Calculated properties

crystal & space group & case & functional & remark & result & measured \\
\hline
LiZnHB2O5 & P1 & - & HSE06 hybrid DFT & - & mean atomic volume 10.2 Å^3/atom & - \\
KFeCr2Te3 & P21/m & - & DFT (PBE) & - & heat of formation -0.34 eV per atom & - \\
huntite-type YAl$_3$(BO$_3$)$_4$ & - & - & DFT (PBE) & - & net spin moment 0.00 μ_B/atom & - \\
Lu1 O4 Ta1 & P2$_1$ & - & r2SCAN meta-GGA & - & theoretical density 9.99 g/cm3; cohesive energy E$_c$ 7.36 eV per atom & Lu1 O4 Ta1 (phase not stated): density = 9.75 g/cm³ \\
half-Heusler LiMgBi & - & - & HSE06, on r2SCAN+rVV10's cells & - & HSE06 E$_g$(ε$_∥$ = +1%) − E$_g$(ε$_∥$ = 0) -109 meV & - \\
Bi2Ge3Te6 & R-3m & compare: mixture & DFT (PBEsol) & - & volume calculated with the PBEsol functional 29.24 Å^3/atom; energy of formation ΔE$_f$ (GGA-PBEsol) -0.145 eV per atom & formation enthalpy = -266.9 kJ/mol (powder, 298 K, EMF of concentration cells); Bi2Ge3Te6 (R3m): volume = 28.37 Å³/atom (diffraction) \\
Br2 Cs3 O1 Rb1 & Immm & - & r2SCAN+rVV10 & - & theoretical density 3.95 g/cm3; decomposition energy (negative if stable) 36 meV atom⁻¹; cohesive energy E$_c$ 2.94 eV per atom & - \\
Ca1 H1 I1 & P4/nmm & - & HSE06 hybrid DFT & - & calculated band gap 4.12 eV & - \\
Na2MoSiF6 & Fm-3m & - & HSE06 hybrid DFT & - & theoretical density 2.68 g/cm3 & - \\
Eu1 Na1 O2 & R$\bar{3}$m & - & the Hubbard-I limit (on PBEsol, with multiplets scaled to measurement) & - & energy to transfer an electron from the filled bands into the 4f shell 3.25 eV; Hubbard-I lanthanide valency 3 & - \\
Ce(CO3)F & P-62m & - & r2SCAN meta-GGA & - & heat of formation -2.87 eV per atom & - \\
Be1 F4 Hg1 & Fddd & - & r2SCAN+rVV10 & - & heat of formation -2.57 eV per atom & - \\
Hg1 I1 Te1 & P2$_1$/c & - & HSE06 hybrid DFT & - & calculated band gap 0.96 eV & - \\
Ba1 C2 Mg1 O6 & R$\bar{3}$c & - & PBE0 & - & mean atomic volume 12.3 Å^3/atom & Ba1 C2 Mg1 O6 (R32): volume = 12.21 Å³/atom (diffraction) \\
Ti2Ni & I4/mmm & - & r2SCAN meta-GGA & - & width of the central 80% of the occupied Ni d states 2.19 eV & - \\
F28 Sm2 Sr3 Zr4 & P2$_1$/c & - & PBE0 & 4f moments left out & net spin moment 0.00 μ_B/atom & - \\
B1 Ga1 S4 Zn1 & I$\bar{4}$ & - & HSEsol & - & calculated band gap 3.04 eV & - \\
Hf1 Se1 Te1 & P3m1 & - & r2SCAN meta-GGA & - & theoretical density 7.21 g/cm3; decomposition energy (negative if stable) 8 meV atom⁻¹; cohesive energy E$_c$ 4.99 eV per atom & - \\
B5 Li6 & P$\bar{6}$m2 & - & DFT (PBE) & - & net spin moment 0.00 μ_B/atom & - \\
O2 Ti2 Zr1 & Cmmm & - & r2SCAN meta-GGA & - & mean atomic volume 12.2 Å^3/atom & - \\
Ni3 O5 Si1 & P$\bar{3}$1m & - & r2SCAN+U & - & heat of formation -1.72 eV per atom & - \\
Cl2 Cr1 F1 Li1 & Pmmm & - & r2SCAN+U & - & theoretical density 2.91 g/cm3; decomposition energy (negative if stable) 390 meV atom⁻¹ & - \\
Lu2 O4 Ra1 & Fd$\bar{3}$m & - & r2SCAN+rVV10 & - & shear modulus of elasticity 31 GPa; Young's modulus (Y) 85.5 GPa & - \\
K1 Nb1 O8 V2 & C2/m & - & r2SCAN+rVV10 & - & heat of formation -2.67 eV per atom & - \\
Li1 Se2 Tl1 & I$\bar{4}$2d & - & DFT (PBE) & - & theoretical density 5.44 g/cm3; decomposition energy (negative if stable) -2 meV atom⁻¹; cohesive energy E$_c$ 2.84 eV per atom & - \\
Al1 Ga1 Na2 Te4 & I$\bar{4}$2m & - & r2SCAN+rVV10 & - & theoretical density 4.76 g/cm3; decomposition energy (negative if stable) 2 meV atom⁻¹; cohesive energy E$_c$ 3.14 eV per atom & - \\
Br6 K2 Ni1 & P$\bar{3}$m1 & - & r2SCAN+rVV10 & - & mean atomic volume 29.0 Å^3/atom & - \\
KNaMgTe2 & Ima2 & - & DFT (PBE) & - & heat of formation -0.96 eV per atom & - \\
Fe2 O5 Pb1 Sr1 & P4/mmm & - & r2SCAN meta-GGA & - & largest atom-resolved magnetic moment 3.53 Bohr magnetons; saturation magnetization 0.00 T; min(E$_{non}$-FM) − E$_{FM}$ -366 meV per magnetic atom & - \\
Ge2 Th1 V2 & I4/mmm & - & r2SCAN meta-GGA & - & net spin moment 0.00 μ_B/atom & - \\
TlSr2CoO5 & P4/mmm & - & r2SCAN+U & - & mean atomic volume 13.6 Å^3/atom & - \\
chalcopyrite AgGaS2 & I-42d & - & G0W0 with the Wannier-Mott model (from r2SCAN) & - & G0W0-BSE energy of the first direct exciton 2.34 eV & - \\